hexagonal SnCdSSe (#187)
functional: rev-vdW-DF2
ΔHf: -0.5 eV atom⁻¹

tetragonal ScAg₂BO₄ (#82), shear strain of +3.6% between the [100] and [001] directions
functional: HSE06 hybrid DFT
theoretical VBM–CBM gap: 2.4 eV

rhombohedral Ga₄BAs₅ (#160), +1% [112̄0] uniaxial strain
functional: GFN1-xTB (tight binding)
strain energy per atom: 0.525 meV/atom
tension-positive uniaxial stress: 0.779 GPa

InTi₂C MAX phase, -2.25% [0001] uniaxial strain
functional: r2SCAN meta-GGA
average strain perpendicular to the loading direction: 0.372 %

tetragonal Al₂CoMo (#123)
functional: SevenNet-l3i5 (machine-learned potential)
remark: not the ground state; doubtful: it relaxed to a cell whose proportions differ from the given one's by over 8%
elastic modulus C44: 106.3 GPa
Hill-averaged Poisson ratio: 0.364
longitudinal wave velocity of the polycrystalline aggregate: 6.034 km s⁻¹
transverse elastic wave velocity in the polycrystal: 2.791 km s⁻¹
Debye temperature derived from elastic moduli: 391.3 K

monoclinic ZrBa₂Li₂S₅ (#12)
functional: r²SCAN+D3(BJ)
static dielectric constant: 31

rhombohedral W₃Nb₂ (#166)
functional: HSE06 hybrid DFT
lowest Γ-point phonon frequency excluding acoustic modes (imaginary reported as negative): 160.6 cm⁻¹

cubic Zr₃ScC (#221), same cell size and shape as ScZr₃O
functional: HSE06 hybrid DFT
remark: without LO-TO splitting
highest phonon wavenumber at q = 0 (without LO–TO splitting): 566 cm⁻¹

CrB-type YGe (#63), -2.4% [100] uniaxial strain
functional: optB88-vdW
remark: doubtful
strain energy per atom: 4.066 meV/atom

rhombohedral FeScO₃ (#167)
functional: revTPSS
remark: doubtful: it includes the strain energy of another functional's geometry
ΔHf: -2.2 eV atom⁻¹

trigonal PbSi₅C₄Ge₂ (#156)
functional: DFT (PBEsol)
density of states within about 0.4 eV of the Fermi energy: 0.247 states/eV per atom

triclinic In₂ScKI₅Cl (#1)
functional: r2SCAN meta-GGA
lowest Γ-point phonon frequency excluding acoustic modes (imaginary reported as negative): 27.19 cm⁻¹

Ca2Hf3ZrIr4 (C222)
functional: AM05
remark: doubtful: it includes the strain energy of another functional's geometry
ΔHf: -0.6 eV atom⁻¹

monoclinic BiZnMgK₃O₆ (#5)
functional: HSE06 hybrid DFT
remark: without LO-TO splitting
highest phonon wavenumber at q = 0 (without LO–TO splitting): 567 cm⁻¹

orthorhombic Mo₂WTiSi₈ (#47)
functional: HSEsol
theoretical VBM–CBM gap: 0.0 eV

monoclinic Y₂H₂O₂SeS (#6)
functional: DD-RSH-CAM
theoretical minimum vertical band gap: 4.686 eV

orthorhombic SnNiSb (#31)
functional: r2SCAN meta-GGA
ΔHf: -0.1 eV atom⁻¹

orthorhombic VTaN₂ (#31)
functional: PET-MAD-S 1.6 (machine-learned potential)
V/N: 12 Å3/atom

Ba2NiZnAs2 (P-6m2)
functional: PET-OMat-S (machine-learned potential)
remark: without LO-TO splitting
highest phonon wavenumber at q = 0 (without LO–TO splitting): 215 cm⁻¹

monoclinic ZnZr₂Si₂ (#15)
functional: PET-OMat-S (machine-learned potential)
ΔHf: -0.7 eV atom⁻¹

wurtzite indium antimonide (#186), shear strain of +1.8% between the [11̄00] and [0001] directions
functional: rev-vdW-DF2
strain energy per atom: 0.534 meV/atom
shear stress τ: 0.260 GPa

orthorhombic SnKH (#40), -3% isotropic strain within the (001) plane
functional: HSE06 hybrid DFT
remark: doubtful: the cells may differ in a second way, such as a distortion that only some of them made, so their differences needn't come from the stated change
unit cell dimension c: 5.769 Å
theoretical density: 3.171 g/cm^3
⟨dNN⟩: 2.087 Å
d_min(Sn–first shell): 1.806 Å
largest Sn–ligand distance in the first coordination shell: 1.806 Å
strain perpendicular to the (001) plane: 4.642 %

rhombohedral SrBaF₂ (#166)
functional: HSE06 hybrid DFT
remark: without LO-TO splitting
highest phonon wavenumber at q = 0 (without LO–TO splitting): 275 cm⁻¹

palmierite-type Nb₂Ba₃O₈, -2% isotropic strain within the (101̄0) plane
functional: r2SCAN meta-GGA
unit cell dimension c: 20.93 Å
theoretical density: 5.415 g/cm^3
⟨dNN⟩: 2.015 Å
largest Ba–ligand distance in the first coordination shell: 2.764 Å
strain perpendicular to the (101̄0) plane: 2.294 %
experimental value: unstrained Nb2Ba3O8 (R-3m): a = 6.048, c = 21.289 Å (diffraction)